{"compound": "Pd₂In₃", "space_group": "P3̄m1, No. 164", "method": "N12", "cell volume per atom [A^3/atom]": 19.9}
{"compound": "La₂Rh₄NiPtB₂", "space_group": "I4/mmm, No. 139", "method": "WC", "cell volume per atom [A^3/atom]": 15.2}
{"compound": "InGa₅Sb₆", "space_group": "R3, No. 146", "method": "MS-PBEl", "cell volume per atom [A^3/atom]": 30.3}
{"compound": "TlMgRhI₆", "space_group": "P312, No. 149", "method": "HSE06 hybrid DFT", "cell volume per atom [A^3/atom]": 39.4}
{"compound": "Cu3Au-type HfIr₃", "method": "SCAN", "cell volume per atom [A^3/atom]": 14.7, "measured": "volume = 15.23 Å³/atom (diffraction)"}
{"compound": "MgZn₄S₃Te₂", "space_group": "Imm2, No. 44", "method": "r2SCAN meta-GGA", "cell volume per atom [A^3/atom]": 23.7}
{"compound": "Cd₂STe", "space_group": "Pmn2₁, No. 31", "method": "r2SCAN meta-GGA", "cell volume per atom [A^3/atom]": 29.9}
{"compound": "KGaH₂", "space_group": "Cmcm, No. 63", "method": "r2SCAN meta-GGA", "cell volume per atom [A^3/atom]": 18.0}
{"compound": "zincblende SiGe", "space_group": "F4̄3m, No. 216", "method": "GGA-PBEsol", "cell volume per atom [A^3/atom]": 21.2}
{"compound": "RbKSc₂S₄", "space_group": "P6̄m2, No. 187", "method": "r2SCAN meta-GGA", "cell volume per atom [A^3/atom]": 23.6}
{"compound": "Mg3NSb", "space_group": "Pm-3m", "system": "at 10 GPa", "method": "GGA-PBEsol", "cell volume per atom [A^3/atom]": 14.8}
{"compound": "TaVIr₂O₈", "space_group": "Immm, No. 71", "system": "(001)-plane biaxial strain: +0.5%", "method": "PET-OMat-S (machine-learned potential)", "cell volume per atom [A^3/atom]": 11.4}
{"compound": "Y₃Au₂Ge", "space_group": "P4/mmm, No. 123", "method": "PET-MAD-S 1.6 (machine-learned potential)", "cell volume per atom [A^3/atom]": 23.1}
{"compound": "Mg2SiGeAs4", "space_group": "I-4", "method": "r2SCAN meta-GGA", "cell volume per atom [A^3/atom]": 24.0}
{"compound": "SrPb₅Se₆", "space_group": "C2/m, No. 12", "system": "at 1.5 gigapascals", "method": "HSE06 hybrid DFT", "cell volume per atom [A^3/atom]": 28.9}
{"compound": "GaTaO₄", "space_group": "F4̄3m, No. 216", "method": "r2SCAN meta-GGA", "cell volume per atom [A^3/atom]": 25.0}